Calculated properties

| Formula | Space group | System | Theory | Remark | Result | experiment |
|---|---|---|---|---|---|---|
| In3 Ti5 | Cmmm, #65 | - | DFT-HSE06 | - | density of states N(E) averaged over approximately EF ± 0.4 eV 0.741 states/eV per atom | - |
| Ag1 Cu2 Se4 Sn1 | I-42m, #121 | neutral selenium vacancy, 32-atom supercell, elemental reference states | PET-OMAD-S (machine-learned potential) | - | formation energy 1.4 eV | - |
| Co5 Cu1 | P-6m2, #187 | - | MACE-MPA-0 (machine-learned potential) | - | frequency of the lowest Γ-point optical mode (negative values denote imaginary frequencies) 68.10 cm-1 | - |
| Gd1 Nb1 O4 | I4₁/a, #88 | (101)-oriented surface, thickness t = 4.7 Å | DFT-HSE06 | - | IP 6.1 eV | - |
| Ca2 Ge2 Ni1 Rh1 | P-4m2, #115 | neutral nickel vacancy, 24-atom supercell, elemental reference states | DFT-PBEsol | - | formation energy 1.3 eV | - |
| BaMnF4 | Cmc21 | (010) surface, 15.1 Å film | HSEsol | not the ground state | largest on-site spin moment 4.406 μ_B | - |
| Pb3 S1 Se4 Sn2 | I4/mmm, #139 | (100)-oriented surface, thickness t = 4.2 Å | DFT-PBEsol | - | surface energy per unit area 0.3 J/m2 | - |
| C1 Si4 | R-3m, #166 | (11-20)-oriented surface, thickness t = 5.2 Å | DFT-PBEsol | - | surface energy per unit area 1.0 J/m2 | - |
| Al2 As3 In2 Sb1 | P3m1, #156 | sulfur replacing antimony, 1 out of 4 | PET-OMAD-S+D3(BJ) (machine-learned potential) | - | energy of substitution -1.3 eV | - |
| Cu4 Mg5 Rh1 | P4/mmm, #123 | neutral copper vacancy (14-fold site), 40-atom supercell, elemental reference states | SevenNet-0 (machine-learned potential) | - | formation energy 0.4 eV | - |
| Al1 K1 S2 | C2, #5 | neutral sulfur vacancy (4-fold site), 32 atoms per supercell | DFT-PBEsol | - | theoretical largest eigenvalue gap in the neighborhood of the Fermi level 2.433 eV; theoretical E_gap (HOMO-LUMO) 2.433 eV | - |
| Mg6 S5 Se1 | R3, #146 | - | DFT-r2SCAN | - | harmonic average of the effective mass of holes over crystal directions 0.809 m_0 | - |
| Cu1 Mg4 Pd5 | P4/mmm, #123 | gold replacing palladium (next to 4 Cu, 4 Mg and 6 Pd), 1 out of 20 | DFT-r2SCAN | - | density of states N(E) averaged over approximately EF ± 0.4 eV 0.291 states/eV per atom | - |
| Ca1 La2 Zn1 | Immm, #71 | - | DFT-HSE06 | - | theoretical energy gap 0.0 eV | - |
| MgCd5S6 | R3 | Sb substituting for S (site 4 of 4), 16.7% Sb | DFT-HSE06 | - | theoretical largest eigenvalue gap in the neighborhood of the Fermi level 0.955 eV; theoretical E_gap (HOMO-LUMO) 0.000 eV; total spin magnetic moment of the cell 0.999 μ_B; largest on-site spin moment 0.421 μ_B | - |
| Cr1 P1 | C2/c, #15 | - | DFT-PBEsol | - | average volume per atom 11 Å^3/atom | Cr1 P1 (Pnma): volume 12.47 Å³/atom (diffraction) |
| SnSi7 | P2/m | Al substituting for Si (site 5 of 7), 1 in 28 | DFT-HSE06 | - | theoretical largest eigenvalue gap in the neighborhood of the Fermi level 0.593 eV; theoretical E_gap (HOMO-LUMO) 0.000 eV | - |
| SnWMoSe3S3 | Cm | - | PET-OMat-S (machine-learned potential) | doubtful: it includes the strain energy of another functional's geometry | alloy formation enthalpy from the Cm parent compounds SnWMoS₆ and SnWMoSe₆ 4.367 meV/atom | - |
| Al2 As3 Ga2 Sb1 | Cm, #8 | tellurium replacing antimony (site 2 of 2), 1 out of 6 | DFT-r2SCAN | - | energy of substitution 0.5 eV | - |
| IrCo2Pt | P4/nmm | (100) surface, 3.7 Å film | DFT-PBEsol | - | density of states N(E) averaged over approximately EF ± 0.2 eV 1.564 states/eV per atom; spin polarization near EF -34.35 %; largest on-site spin moment 1.970 μ_B | - |
| Pb4 Se1 Te3 | P-1, #2 | - | DFT-HSE06 | - | theoretical largest eigenvalue gap in the neighborhood of the Fermi level 1.117 eV; theoretical E_gap (HOMO-LUMO) 1.117 eV | - |
| Sn6GeSi3 | R3m | neutral Sn vacancy (site 1 of 6), 30-atom cell | TPSS | doubtful: a label or description may not fit the structure that was computed | density of states N(E) averaged over approximately EF ± 0.4 eV 0.270 states/eV per atom | - |
| Fe4 Ru1 Zr5 | P4/mmm, #123 | - | DFT-PBEsol | - | density of states N(E) averaged over approximately EF ± 0.2 eV 0.529 states/eV per atom; spin polarization near EF 6.58 %; largest on-site spin moment 0.319 μ_B | - |
| Fe2 Ni1 Pd1 | I4/mmm, #139 | (100)-oriented surface, thickness t = 7.2 Å | DFT-PBEsol | - | magnetic moment 1.7 Bohr magnetons per atom | - |
| Be2 Se1 Te1 | I-42d, #122 | - | DFT-r2SCAN | - | theoretical minimum direct energy gap 2.625 eV | - |
| Mg1 Se2 Sr1 | R-3m, #166 | (10-10)-oriented surface, thickness t = 9.5 Å | HISS | doubtful: the cells may differ in a second way, such as a distortion that only some of them made, so their differences needn't come from the stated change | theoretical energy gap 2.0 eV | - |
| Sb3 Sn1 | Pmm2, #25 | neutral antimony vacancy (next to 6 Sb), 32 atoms per supercell | DFT (LDA) | - | density of states N(E) averaged over approximately EF ± 0.4 eV 0.482 states/eV per atom | - |
| Mg4 Ni1 Rh3 | R-3m, #166 | - | rev-vdW-DF2 | - | density of states N(E) averaged over approximately EF ± 0.4 eV 0.694 states/eV per atom | - |
| Ba6AlIn3O12 | Amm2 | - | r2SCANh | - | theoretical energy gap 2.0 eV | - |
| F4 Pd1 | I4₁md, #109 | iridium replacing palladium, 1 out of 8 | DFT-HSE06 | doubtful: two programs disagree under PBEsol | energy of substitution -1.3 eV | - |
| Se6 Te1 Zn7 | Imm2, #44 | neutral copper interstitial defect, 28-atom supercell, elemental reference states | rev-vdW-DF2 | doubtful: it includes the strain energy of another functional's geometry | formation energy 2.4 eV | - |
| Al1 O3 Si1 | P-31m, #162 | (10-10)-oriented surface, thickness t = 16.4 Å | r2SCAN+D4 | - | theoretical minimum direct energy gap 4.465 eV | - |